DFT results

[r²SCAN] ordered SrSe0.5Te0.5 (P4/mmm): mass density = 4.591 g cm⁻³, mean nearest-neighbour (NN) spacing = 3.256 Å, a-axis length = 4.605 Å, c-axis lattice parameter = 6.513 Å, avg. NN distance at the Sr site (6 neighbors) = 3.256 Å
[GGA-PBEsol] CaF2 (calcium fluoride) (Fm-3m): polycrystalline Poisson's ratio ν (Hill average) = 0.291, v_L (polycrystal) = 6.630 km/s, polycrystalline transverse sound velocity = 3.599 km/s, θ_D from elastic constants = 505.2 K; vs experiment: Poisson's ratio = 0.29 (fluorite, isotropic polycrystal average), longitudinal speed of sound = 6.68 km/s (fluorite), transverse speed of sound = 3.659 km/s (fluorite, 298 K, Hill average of single-crystal constants, pulse ultrasonic), Debye temperature = 470 K (calorimetric, fit at T near theta/2)
[r²SCAN] wurtzite ZnO (P63mc), -1% biaxial strain in the (10-10) plane (remark: without LO-TO splitting): ω_max(Γ) = 548 1/cm; vs experiment: ZnO (P63mc): highest zone-centre phonon = 552 cm⁻¹ (the silent B1 mode, at 10 K, by inelastic neutron scattering, on a single crystal)
[r²SCAN] Rb2SnHg2Te4 (C2/m): theoretical min. direct gap = 0.868 eV
[r2SCAN+D3(BJ)] ZrPtSSe3 (Pm): lowest zone-center optical phonon frequency (negative if imaginary) = 80.32 1/cm
[optPBE-vdW] AgZn2AlTe4 (I-42m): enthalpy of formation = -0.42 eV atom⁻¹
[Stillinger-Weber (force field)] ordered Cd0.5Zn0.5S (P-4m2), +1.6% uniaxial strain along [001]: ΔE vs. the undeformed cell = 1.328 meV/atom, uniaxial normal stress (compression negative) = 1.198 GPa
[r²SCAN] Ru2PtNi (Cmmm), +0.8% biaxial strain in the (100) plane: intrinsic resistivity at 300 K = 15.5 μΩ cm
[MS1] Ba2BiNbO6 (R-3), -1% biaxial strain in the (0001) plane: atomic volume = 15.7 Å^3/atom
[LDA] BaBi (P-6m2): theoretical E_gap = 0.00 eV
[HSE] RbAlBiH (P3m1): atomic volume = 28.3 Å^3/atom
[rev-vdW-DF2] NbHgI4 (C2/m) (remark: doubtful: it includes the strain energy of another functional's geometry): enthalpy of formation = -0.61 eV atom⁻¹
[PBEsol on HSE06 bands with spin–orbit coupling] YScIn2N4 (I-4m2): isotropically averaged electron mobility μ_e at 300 K = 585.4 cm²/Vs, ab-plane electron mobility μ_e at T = 300 K = 462.7 cm²/Vs, electron mobility along the c axis at 300 K = 830.9 cm²/Vs, mean electron mobility in the plane of strain at 300 K = 462.7 cm²/Vs, μ_e at 300 K (⊥ strained plane) = 830.9 cm²/Vs, hole mobility parallel to c at T = 300 K = 14.75 cm²/Vs
[r²SCAN] Ni2InSn (P4/mmm): electronic density of states near the Fermi level (within about 0.4 eV) = 0.341 states/eV per atom
[PET-OMat-S (machine-learned potential)] Rh2In2Sn (P-3m1) (remark: without LO-TO splitting): ω_max(Γ) = 185 1/cm
[r2SCAN+SOC] MgBeZn2S4 (R3m) (remark: doubtful: it includes the strain energy of another functional's geometry): enthalpy of formation = -1.16 eV atom⁻¹
[r²SCAN] Na4H2O2BrCl (Pm): a-axis length = 6.130 Å, b lattice parameter = 3.698 Å, c-axis lattice parameter = 7.340 Å, mass density = 2.527 g cm⁻³, mean nearest-neighbour (NN) spacing = 1.857 Å, β angle of the conventional unit cell = 107.6 degrees
[PET-OMAD-S (machine-learned potential)] A15 Nb3In, +1% biaxial strain in the (110) plane, other dimensions held: ΔE vs. the undeformed cell = 3.397 meV/atom, half-trace of the in-plane stress tensor (compression negative) = 2.899 GPa
[MACE-MPA-0 (machine-learned potential)] Sr2LaSbO6 (C2/m) (remark: without LO-TO splitting): ω_max(Γ) = 675 1/cm
[PET-OMat-S (machine-learned potential)] Sc2SbTe (R3m): bulk modulus B = 62 GPa
[SevenNet-l3i5 (machine-learned potential)] Li2CuSbS4 (I-4): atomic volume = 21.4 Å^3/atom
[PET-OMat-S (machine-learned potential)] Sc2Cu2C (R-3m): Hill shear modulus = 35.66 GPa, polycrystalline Young's modulus (Hill) = 94.42 GPa, elastic stiffness constant C11 = 143.4 GPa, elastic stiffness constant C12 = 57.47 GPa, elastic stiffness constant C13 = 68.07 GPa, elastic stiffness constant C33 = 130.6 GPa
[GGA-PBEsol] MoFe3Si2 (P4/mmm): electronic density of states near the Fermi level (within about 0.4 eV) = 0.636 states/eV per atom, highest phonon frequency at q = 0 for the cell used in the calculation = 441.0 1/cm
[GGA-PBEsol] ordered In0.5Ga0.5Bi (P3m1): atomic volume = 34.8 Å^3/atom
[CAM-B3LYP] BaYAgS2Se (Cmcm): theoretical E_gap = 5.12 eV
[GGA-PBEsol] TaIr2Ni (P4/mmm): enthalpy of formation = -0.54 eV atom⁻¹
[QSGW] ordered Sc0.25Al0.75N (Amm2): theoretical E_gap = 5.02 eV
[HSE] fluorite cadmium fluoride: theoretical E_gap = 5.19 eV; vs experiment: band gap = 7.8 eV (an indirect gap, at an unstated temperature)
[GGA-PBEsol] RhPt2Zn (Cmmm): atomic volume = 14.1 Å^3/atom
[LDA] TiMoRu3Ir3 (P4mm): atomic volume = 13.8 Å^3/atom
[Stillinger-Weber (force field)] CdZn4Se2Te3 (R3m), -1% uniaxial strain along [1-100] (remark: without LO-TO splitting): ω_max(Γ) = 314 1/cm
[PBEsol+D3(BJ)] KSr2O6I (R-3): enthalpy of formation = -1.99 eV atom⁻¹